Calculated properties

Crystal, Space group, Case, experiment, Functional, Remark, Result
O4TiZr, "R-3m, no. 166", -, "O4TiZr (alloy, Pbcn): Young's modulus = 161 GPa (impulse excitation on ceramics of several porosities)", MACE-MPA-0 (machine-learned potential), -, shear modulus (VRH average) 84.28 GPa; Young's modulus (Voigt–Reuss–Hill average) 226.0 GPa; C11 348.9 GPa; C12 161.0 GPa; C13 207.3 GPa; C33 282.9 GPa
face-centered cubic Pd, -, -, "shear modulus = 44 GPa (fcc), Young's modulus = 121 GPa (isotropic mean value), C11 = 227.1 GPa (cubic, single crystal), C12 = 174.15 GPa (single crystal, 220 K), C44 = 71.2 GPa (0 K, low-temperature limit)", GFN1-xTB (tight binding), -, shear modulus (VRH average) 8.54 GPa; Young's modulus (Voigt–Reuss–Hill average) 25.14 GPa; C11 151.3 GPa; C12 148.5 GPa; C44 22.27 GPa
Al2GaInSb4, "P-4m2, no. 115", -, -, MACE-MPA-0+D3(BJ) (machine-learned potential), -, shear modulus (VRH average) 23.13 GPa; Young's modulus (Voigt–Reuss–Hill average) 60.83 GPa; C11 92.89 GPa; C12 25.67 GPa; C13 45.47 GPa; C33 74.23 GPa
InSb6Sc2Y3, "P3m1, no. 156", -, -, PET-OMAD-S (machine-learned potential), -, shear modulus (VRH average) 26.68 GPa; Young's modulus (Voigt–Reuss–Hill average) 70.00 GPa; C11 96.76 GPa; C12 37.49 GPa; C13 51.09 GPa; C33 85.70 GPa
HfMgO6Sc2, "P-3m1, no. 164", -, -, MACE-MPA-0 (machine-learned potential), doubtful: it relaxed to a cell whose proportions differ from the given one's by over 8%, shear modulus (VRH average) 40.49 GPa; Young's modulus (Voigt–Reuss–Hill average) 108.9 GPa; C11 233.7 GPa; C12 114.2 GPa; C13 102.4 GPa; C33 100.7 GPa
Hf2N7Ti5, "Immm, no. 71", -, -, GFN1-xTB (tight binding), -, "shear modulus (VRH average) 105.7 GPa; Young's modulus (Voigt–Reuss–Hill average) 272.3 GPa; isotropic Poisson ratio (VRH) 0.288; speed of sound (longitudinal, polycrystalline) 6.406 km s⁻¹; polycrystalline shear wave velocity 3.492 km s⁻¹; Θ_D (elastic) 547.5 K"
CGe5Sn2, "R3m, no. 160", -, -, PET-OMat-S (machine-learned potential), -, shear modulus (VRH average) 37.00 GPa; Young's modulus (Voigt–Reuss–Hill average) 91.73 GPa; C11 107.8 GPa; C12 33.64 GPa; C13 28.28 GPa; C33 133.6 GPa
perovskite BaO3Sn, -, starting from the Pm-3m structure, "shear modulus = 99.9 GPa (cubic, ceramic), Young's modulus = 244 GPa (powder, ultrasonic pulse-echo), Poisson's ratio = 0.221 (polycrystal, 95% dense, ultrasonic pulse-echo)", MACE-MPA-0+D3(BJ) (machine-learned potential), -, shear modulus (VRH average) 87.54 GPa; Young's modulus (Voigt–Reuss–Hill average) 217.4 GPa; C11 264.3 GPa; C12 78.53 GPa; C44 84.14 GPa; isotropic Poisson ratio (VRH) 0.242
InN3ScY, "P3m1, no. 156", -, -, DFT-r2SCAN, -, shear modulus (VRH average) 109.8 GPa; Young's modulus (Voigt–Reuss–Hill average) 275.4 GPa; C11 361.4 GPa; C12 111.7 GPa; C13 93.64 GPa
CuInTe2, "P3m1, no. 156", -, "CuInTe2 (chalcopyrite, I-42d): Young's modulus = 64 GPa (ultrasound)", PET-MAD-S 1.6 (machine-learned potential), -, shear modulus (VRH average) 17.14 GPa; Young's modulus (Voigt–Reuss–Hill average) 45.65 GPa; C11 72.22 GPa; C12 35.89 GPa; C13 25.14 GPa; C33 90.52 GPa
HfSnS4, Imma, -, -, MACE-MPA-0 (machine-learned potential), -, shear modulus (VRH average) 23.74 GPa; Young's modulus (Voigt–Reuss–Hill average) 60.03 GPa
Ba3Nb2O9Zr, "P-3m1, no. 164", -, -, MACE-MPA-0 (machine-learned potential), -, shear modulus (VRH average) 72.21 GPa; Young's modulus (Voigt–Reuss–Hill average) 186.8 GPa; C11 242.4 GPa; C12 99.60 GPa; C13 109.6 GPa; C33 231.8 GPa
Si5Sn3, "P-43m, no. 215", -, -, GFN1-xTB (tight binding), -, shear modulus (VRH average) 25.78 GPa; Young's modulus (Voigt–Reuss–Hill average) 69.16 GPa; C11 100.2 GPa; C12 59.02 GPa; C44 29.99 GPa
Cd4Se3Te, "P3m1, no. 156", -, -, Stillinger-Weber (force field), -, shear modulus (VRH average) 26.88 GPa; Young's modulus (Voigt–Reuss–Hill average) 68.29 GPa; C11 85.26 GPa; C12 32.15 GPa; C13 29.40 GPa; C33 93.30 GPa
Hf3NbO8, "Amm2, no. 38", -, -, SevenNet-0 (machine-learned potential), -, "shear modulus (VRH average) 44.90 GPa; Young's modulus (Voigt–Reuss–Hill average) 123.5 GPa; isotropic Poisson ratio (VRH) 0.375; speed of sound (longitudinal, polycrystalline) 4.901 km s⁻¹; polycrystalline shear wave velocity 2.194 km s⁻¹; Θ_D (elastic) 329.1 K"
β-Sn3N4, P63/m, -, "Sn3N4 (γ, spinel, Fd-3m): shear modulus = 64 GPa (nanoindentation)", DFT-PBE, doubtful, shear modulus (VRH average) 34.45 GPa; Young's modulus (Voigt–Reuss–Hill average) 93.35 GPa; C11 142.3 GPa; C12 97.07 GPa; C13 63.96 GPa; C33 241.3 GPa
NVW, "P4/nmm, no. 129", -, -, PET-OMAD-S (machine-learned potential), -, shear modulus (VRH average) 135.0 GPa; Young's modulus (Voigt–Reuss–Hill average) 352.5 GPa; C11 474.3 GPa; C12 345.0 GPa; C13 147.9 GPa; C33 514.1 GPa
PbS, "Fm-3m, no. 225", fixed PbSe cell, "unstrained PbS (Fm-3m): shear modulus = 31.9 GPa (295 K, Voigt-Reuss-Hill average of measured elastic constants), Poisson's ratio = 0.27 (polycrystal); unstrained PbS (galena, Fm-3m): C11 = 127 GPa (single crystal, 298 K), C12 = 29.8 GPa (single crystal, 298 K), C44 = 24.8 GPa (single crystal, 298 K); unstrained PbS (rock salt, Fm-3m): Young's modulus = 70.2 GPa (ultrasonic sound velocity)", DFT-PBEsol, -, shear modulus (VRH average) 27.23 GPa; Young's modulus (Voigt–Reuss–Hill average) 66.00 GPa; C11 91.57 GPa; C12 11.46 GPa; C44 20.94 GPa; isotropic Poisson ratio (VRH) 0.212
BaCa2PbS, "P4/mmm, no. 123", -, -, WC, -, shear modulus (VRH average) 22.76 GPa; Young's modulus (Voigt–Reuss–Hill average) 56.63 GPa; C11 85.82 GPa; C12 18.41 GPa; C13 7.51 GPa; C33 93.28 GPa
zinc-blende AsGa, "F-43m, no. 216", -, "shear modulus = 46.6 GPa, Young's modulus = 120.4 GPa (zincblende, isotropic polycrystal average), C11 = 119 GPa (cubic, 298 K), C12 = 53.7 GPa (cubic, single crystal), C44 = 59.44 GPa (zincblende, single crystal, 298 K, adiabatic)", DFT-PBEsol, -, shear modulus (VRH average) 43.06 GPa; Young's modulus (Voigt–Reuss–Hill average) 107.0 GPa; C11 109.5 GPa; C12 49.31 GPa; C44 54.77 GPa
Mg2O6SiZr, "R3, no. 146", -, -, DFT-PBE, -, shear modulus (VRH average) 87.34 GPa; Young's modulus (Voigt–Reuss–Hill average) 219.3 GPa; C11 325.7 GPa; C12 136.3 GPa; C13 65.65 GPa
rock-salt MgS, -, -, -, DFT (LDA), -, shear modulus (VRH average) 56.86 GPa; Young's modulus (Voigt–Reuss–Hill average) 137.3 GPa; C11 161.6 GPa; C12 36.73 GPa; C44 53.43 GPa
InScSi2O7, C2, -, -, SevenNet-0 (machine-learned potential), -, shear modulus (VRH average) 60.95 GPa; Young's modulus (Voigt–Reuss–Hill average) 161.1 GPa
AlBSb2, "R3m, no. 160", -, -, DFT-PBE, -, shear modulus (VRH average) 40.36 GPa; Young's modulus (Voigt–Reuss–Hill average) 99.39 GPa; C11 111.0 GPa; C12 30.77 GPa; C13 30.92 GPa; C33 153.7 GPa
CGe5Si5Zr, "Cm, no. 8", -, -, PET-OMAD-S (machine-learned potential), -, "shear modulus (VRH average) 31.90 GPa; Young's modulus (Voigt–Reuss–Hill average) 85.19 GPa; isotropic Poisson ratio (VRH) 0.336; speed of sound (longitudinal, polycrystalline) 5.548 km s⁻¹; polycrystalline shear wave velocity 2.761 km s⁻¹; Θ_D (elastic) 339.4 K"
Ga3InSb4, "R3m, no. 160", -, -, DFT-PBEsol, doubtful: the cell isn't fully relaxed, shear modulus (VRH average) 25.20 GPa; Young's modulus (Voigt–Reuss–Hill average) 63.45 GPa; C11 84.16 GPa; C12 29.52 GPa; C13 23.31 GPa; C33 75.13 GPa
RuSbTa, "F-43m, no. 216", -, -, r2SCAN+SOC, -, shear modulus (VRH average) 77.58 GPa; Young's modulus (Voigt–Reuss–Hill average) 205.0 GPa; C11 291.9 GPa; C12 140.5 GPa; C44 78.84 GPa; isotropic Poisson ratio (VRH) 0.321
O2Ti, "C2/c, no. 15", -, "O2Ti (phase not stated): Poisson's ratio = 0.28 (polycrystal, 298 K), transverse speed of sound = 5.15 km/s (isotropic average); O2Ti (rutile, P42/mnm): shear modulus = 110 GPa (298 K), Young's modulus = 293 GPa, longitudinal speed of sound = 9.262 km/s (single crystal, 298 K, Hill average from single-crystal constants, ultrasonic pulse)", DFT-PBEsol, -, "shear modulus (VRH average) 9.06 GPa; Young's modulus (Voigt–Reuss–Hill average) 24.53 GPa; isotropic Poisson ratio (VRH) 0.354; speed of sound (longitudinal, polycrystalline) 3.845 km s⁻¹; polycrystalline shear wave velocity 1.830 km s⁻¹"
AlBP2, "R3m, no. 160", -, -, DFT (LDA), -, shear modulus (VRH average) 76.26 GPa; Young's modulus (Voigt–Reuss–Hill average) 186.0 GPa; C11 205.2 GPa; C12 47.85 GPa; C13 53.10 GPa
Al2As3In4N3, "P3m1, no. 156", -, -, SevenNet-l3i5 (machine-learned potential), -, shear modulus (VRH average) 17.15 GPa; Young's modulus (Voigt–Reuss–Hill average) 47.85 GPa; C11 85.24 GPa; C12 65.82 GPa; C13 62.66 GPa; C33 150.7 GPa
HfN6W5, "P-31m, no. 162", -, -, MACE-MPA-0 (machine-learned potential), -, shear modulus (VRH average) 185.0 GPa; Young's modulus (Voigt–Reuss–Hill average) 486.6 GPa; C11 645.9 GPa; C12 364.8 GPa; C13 262.0 GPa; C33 883.1 GPa
BAlPSb, Pmm2, -, -, PET-OMat-S (machine-learned potential), -, "shear modulus (VRH average) 22.46 GPa; Young's modulus (Voigt–Reuss–Hill average) 61.58 GPa; isotropic Poisson ratio (VRH) 0.371; theoretical Vickers hardness (H_v, empirical model) 3.392 GPa; speed of sound (longitudinal, polycrystalline) 5.178 km s⁻¹; polycrystalline shear wave velocity 2.347 km s⁻¹"